First-principles data

We ran r²SCAN on YN (space group P6_3/mmc) and found that its calculated density is 5.71 g/cm^3 and its cohesive energy is 6.05 eV atom⁻¹. When YN (Fm-3m) is measured, the density is 5.89 g/cm³ (X-ray density) and the cohesive energy is 1197 kJ/mol (heats of formation). We ran r²SCAN on Fe2P (space group P-62m) and found that its computed band gap is 0.00 eV. Experiment gives it a band gap of 0 eV (metallic, no gap). When Cs3Li2Y5O10 (space group R3m) is calculated with r²SCAN, the formation energy is -2.96 eV atom⁻¹. We ran HSE06 on ZrSn2O6 (space group P4_2/mnm) and found that its computed band gap is 4.26 eV.